Computed values

At the HSE06 level, monoclinic Ge$_2$STe(110) [#11] (film 9.9 angstroms in thickness) shows a surface energy of 0.2 J/m².

According to CAM-B3LYP, vanadium on the Ta site in M-type GdO$_4$Ta (1 out of 4) has a computed widest gap near the Fermi level of 7.784 eV, a computed gap between filled and empty levels of 7.784 eV, a net spin moment of the cell of 28 μB and a largest spin moment on one atom of 6.943 μB.

At the r2SCAN level, a neutral In-on-Pd antisite (next to 6 In and 3 U) in UPdIn [P31m] (27-atom cell, from the pure elements) (remark: doubtful: it includes the strain energy of another functional's geometry) shows a formation energy of 1.3 eV.

According to HSE06, $\mathrm{Cu_{Al}}$ (q = 0) in hexagonal Al$_3$BaCu$_2$ [#191] (36-atom cell, μ$_i$ = μ$_i$(pure element)) (remark: doubtful: it includes the strain energy of another functional's geometry) has a formation energy of 0.6 eV.

According to HSE06, SrCaScCuO6 [F-43m] (remark: doubtful: it includes the strain energy of another functional's geometry) has a formation energy of -2.0 eV per atom.

At the PBEsol level, tetragonal As$_5$Sc$_4$Ti [#87] shows a volume of 19 Å³ per atom.

According to PET-OMAD-S (machine-learned potential), rock-salt CNb has a volume of 11 Å³ per atom. In the lab, it shows a volume of 11.16 Å³/atom (diffraction).

At the vdW-DF3-opt1 level, Ca3RhSn3 [C2/m] (remark: doubtful: it includes the strain energy of another functional's geometry) shows a formation energy of -0.7 eV per atom.

According to r2SCAN, $\mathrm{V_{Al}}$ (q = 0) in rhombohedral Al$_2$Mo$_5$Ti [#166] (32 atoms/cell) has a density of states within about 0.4 eV of the Fermi level of 0.728 states/eV per atom.

According to GAM, $\mathrm{V_{Zn}}$ (q = 0) (site 1 of 3) in orthorhombic Ca$_6$GaZn$_5$ [#65] (36-atom cell, μ$_i$ = μ$_i$(pure element)) (remark: doubtful: it includes the strain energy of another functional's geometry) has a formation energy of 1.1 eV.

At the PBEsol level, $\mathrm{Co_{Fe}}$ (site 3 of 4) in tetragonal Fe$_9$MnPt$_2$ [#123] (1 out of 36) (remark: doubtful) shows a lattice constant a of 3.581 Å, a lattice constant c of 10.82 Å, a mean distance from the doped site to its 12 nearest neighbours of 2.474 Å and a change in volume per atom of 0.211 %.

According to SevenNet-l3i5 (machine-learned potential), $\mathrm{V_{Ni}}$ (q = 0) (next to 4 Co, 2 Fe, 4 Ni and 2 Pd) in tetragonal Co$_2$FeNi$_4$Pd [#115] (32-atom cell, μ$_i$ = μ$_i$(pure element)) has a formation energy of 1.3 eV.

At the PBEsol level, $\mathrm{Si_{P}}$ (site 2 of 3) in rhombohedral Al$_7$AsP$_3$Sb$_3$ [#160] (1 out of 9) (remark: doubtful: it relaxed to a cell whose proportions differ from the given one's by over 8%) shows a substitution energy of 1.7 eV.

According to r2SCAN, tetragonal Ge$_2$MnNiY [#119] has a density of states within about 0.2 eV of the Fermi level of 0.355 states/eV per atom, a spin polarisation near the Fermi level of -3.92 % and a largest spin moment on one atom of 3.662 μB.

At the PBEsol level, Si substituting for Al (site 5 of 6) in InGaAl6N8 [P3m1] (16.7% Si) shows a computed gap between filled and empty levels of 0.000 eV.

According to HSE12, a (100) thin film of Cs$_2$F$_5$MoO (approximately 10 Å thick, {110} in cubic notation) has a magnetic moment of 0.1 μB per atom.

At the WC level, tetragonal CaCoRuSi$_2$(100) [#119] (film 12.0 angstroms in thickness) shows a computed band gap of 0.0 eV.

At the PBEsol level, the (010) surface of MgSc5Se6 [C2/m] (5.7 Å film) shows a work function of 3.1 eV.

According to PBEsol, $\mathrm{V_{Mg}}$ (q = 0) (13-fold site) in rhombohedral Ag$_2$CuMg$_4$ [#166] (28 atoms/cell) has a density of states within about 0.4 eV of the Fermi level of 0.337 states/eV per atom.

At the PET-MAD-S 1.6 (machine-learned potential) level, the (110) surface of RbCl2F [P4/mmm] (16.8 Å film) shows a surface energy of 0.1 J/m².

At the r2SCAN level, $\mathrm{V_{Ta}}$ (q = 0) (site 1 of 4) in cubic RuTa$_{15}$ [#221] (32 atoms/cell) shows a mean outward shift of the defect site's first shell of neighbours of -0.197 Å and a largest shift of a host atom of 0.197 Å.

At the PBEsol level, $\mathrm{Cr_{Fe}}$ in tetragonal Au$_2$FePd$_5$ [#139] (1 out of 4) (remark: doubtful) shows a net spin moment of the cell of 0.405 μB.

According to PBEsol, $\mathrm{Pd_{Au}}$ (site 2 of 4) in tetragonal AgAu$_9$In$_2$ [#123] (1 out of 18) (remark: doubtful) has a substitution energy of -0.7 eV.

At the PBE0-1/3 level, $\mathrm{As_{Se}}$ (next to 6 Sn) in trigonal Se$_3$Sn$_2$Sr [#164] (1 out of 12) (remark: doubtful) shows a computed widest gap near the Fermi level of 0.682 eV, a net spin moment of the cell of 0.500 μB and a largest spin moment on one atom of 0.043 μB.

At the HSE06 level, cubic BNb$_2$Ru$_6$(111) [#225] (film 18.2 angstroms in thickness) shows a density of states within about 0.2 eV of the Fermi level of 0.404 states/eV per atom.

At the r2SCAN level, In substituting for Bi in Y2BiO2 [I4/mmm] (1 in 5) shows a substitution energy of 1.2 eV.

At the PET-OMat-S (machine-learned potential) level, orthorhombic LaO$_3$V (remark: not the ground state) shows a volume of 13 Å³ per atom. As measured, it has a volume of 12.11 Å³/atom (diffraction).

According to r2SCAN+D3(BJ)-ATM, $\mathrm{V_{Sr}}$ (q = 0) (next to 4 H and 5 O) in tetragonal AlHO$_3$Sr$_2$ [#107] (35 atoms/cell) has a net spin moment of the cell of 2 μB and a largest spin moment on one atom of 0.215 μB.

According to HSE06, rhombohedral Na$_2$O$_{12}$Sc$_2$Sn$_3$Ti [#146] has a computed band gap of 4.6 eV.

According to PBEsol, tetragonal Be$_3$CdTe$_4$ [#121] has a shear modulus (Hill average) of 30.23 GPa, a Young's modulus (Hill average) of 76.60 GPa, an elastic constant C11 of 84.51 GPa, an elastic constant C12 of 40.97 GPa, an elastic constant C13 of 40.42 GPa and an elastic constant C33 of 80.52 GPa.

According to HSE06, a neutral La-on-Ag antisite in La2AgSi [P21/m] (32-atom cell, from the pure elements) (remark: doubtful: it includes the strain energy of another functional's geometry) has a formation energy of 0.8 eV.

At the SevenNet-0 (machine-learned potential) level, monoclinic Ba$_2$Cu$_2$Se$_5$Th [#12] shows a shear modulus (Hill average) of 15.34 GPa, a Young's modulus (Hill average) of 40.45 GPa, a Poisson's ratio (Hill average) of 0.319, a longitudinal speed of sound in a polycrystal of 3.026 km/s, a transverse speed of sound in a polycrystal of 1.562 km/s and an elastic Debye temperature of 173.2 K.